Simulation summary

DFT-PBE run on (10-10) trigonal HfLi2F6 surface (space group P-31m), film thickness 17.2 Å finished: electron affinity (EA) = 1.0 eV
DFT-PBEsol run on orthorhombic Na4SeSO8 (space group F222), neutral missing Na atom (VNa) (site 2 of 2), supercell size: 28 atoms finished: M_tot per cell = 1 μ_B, highest spin moment of any atom = 0.109 μ_B
DFT-PBEsol run on Cd2ZnTe3 (space group Cc) finished: V/N = 32 A^3/atom
DFT-PBEsol run on (110) orthorhombic NbVN2 surface (space group Cmc2_1), film thickness 7.9 Å finished: E_surf = 3.3 J/m2
PET-OMAD-S (machine-learned potential) run on trigonal NbWS2Se2 (space group P3m1), P replacing Se (PSe) (next to 3 Nb), sublattice concentration 1/8 (remark: doubtful: it includes the strain energy of another functional's geometry) finished: substitution energy = 1.4 eV
DFT-PBEsol run on (110) tetragonal Hg2Mg surface (space group I4/mmm), film thickness 11.1 Å finished: electronic DOS in a window of about ±0.2 eV centered on the Fermi energy = 0.350 states/eV per atom
PBEsol+D3(BJ) run on monoclinic Ge5SiAsP5 (space group Cm) (remark: doubtful) finished: electron effective mass m* = 0.35 m0
DFT-PBEsol run on ε-TiH2 (remark: doubtful) finished: mean magnitude of the group velocity on the Fermi surface = 2.403 10⁵ m/s
DFT-r2SCAN run on (0001) D019 GaFe3 surface (space group P6_3/mmc), film thickness 8.2 Å finished: electron work function = 4.8 eV
HSE06@PBE run on rock-salt SrSe (space group Fm-3m), (110) surface, 15.4 Å film finished: calculated smallest direct gap = 2.753 eV [observed: bulk SrSe (Fm-3m): smallest direct gap 4.47 eV (single crystal, optical spectra)]
DFT-HSE06 run on (10-10) trigonal Ga3InAl2Sb6 surface (space group P31m), film thickness 13.1 Å finished: calculated VBM–CBM gap = 1.3 eV
DFT-r2SCAN run on hexagonal Zr3Mg2O8 (space group P6_3mc), neutral Mg antisite on the Zr site (MgZr), supercell size: 26 atoms finished: calculated largest spacing between adjacent energy levels near the Fermi level = 2.931 eV, calculated energy gap between occupied and unoccupied states = 1.207 eV